Calculated properties

NaO in Cmce | GGA-PBEsol | polycrystalline transverse sound velocity: 3.215 km/s | θ_D from the mean sound velocity: 453.7 K
Fe3GaC2 in P63/mmc | r²SCAN | polycrystalline transverse sound velocity: 2.959 km/s | θ_D from the mean sound velocity: 462.2 K
YCu in Cmcm, with the lattice vectors of YAu | r²SCAN | polycrystalline transverse sound velocity: 1.489 km/s | θ_D from the mean sound velocity: 173.9 K; vs experiment: unstrained YCu (Pnma): Debye temperature = 260 K (calorimetric, calorimetry 2-80 K)
CaLaGaGe in Amm2 | GGA-PBEsol | polycrystalline transverse sound velocity: 2.567 km/s | θ_D from the mean sound velocity: 287.8 K
HgZnSe2 in Cm, Cm configuration, 54% heteroatomic pairs | PET-OMAD-S (machine-learned potential) | polycrystalline transverse sound velocity: 1.668 km/s | θ_D from the mean sound velocity: 189.8 K
CoRhAs2 in Pmc21 | r²SCAN | polycrystalline transverse sound velocity: 2.941 km/s | θ_D from the mean sound velocity: 402.4 K
CaCr2In4 in I4/mmm | GGA-PBEsol (remark: not the ground state) | polycrystalline transverse sound velocity: 2.111 km/s | θ_D from the mean sound velocity: 253.6 K
La2Rh4FeSb3 in P-4m2, with the lattice vectors of La2Rh4FeAs3 | GGA-PBEsol | polycrystalline transverse sound velocity: 2.386 km/s | θ_D from the mean sound velocity: 307.8 K
NiAu2 in Cmmm, Cmmm order | EAM (force field) (remark: doubtful: it relaxed to a cell whose proportions differ from the given one's by over 8%) | polycrystalline transverse sound velocity: 1.516 km/s | θ_D from the mean sound velocity: 206.2 K
Mg5CuNi2O8 in P4/mmm | r²SCAN (remark: doubtful) | polycrystalline transverse sound velocity: 4.852 km/s | θ_D from the mean sound velocity: 764.0 K
BeMg2Te2Se in Cm | GGA-PBEsol | polycrystalline transverse sound velocity: 1.955 km/s | θ_D from the mean sound velocity: 217.8 K
RbKP6 in P4/nbm | PET-MAD-S 1.6 (machine-learned potential) | polycrystalline transverse sound velocity: 1.811 km/s | θ_D from the mean sound velocity: 186.2 K
CrB-type YSi in Cmcm | HSE | polycrystalline transverse sound velocity: 4.006 km/s | θ_D from the mean sound velocity: 472.9 K
VPO5 in C2/c | r²SCAN | polycrystalline transverse sound velocity: 4.485 km/s | θ_D from the mean sound velocity: 658.9 K
PtNi3 in I4/mmm | r²SCAN | polycrystalline transverse sound velocity: 2.691 km/s | θ_D from the mean sound velocity: 393.1 K
Mn4C in Pm-3m | r²SCAN (remark: doubtful) | polycrystalline transverse sound velocity: 2.666 km/s | θ_D from the mean sound velocity: 386.5 K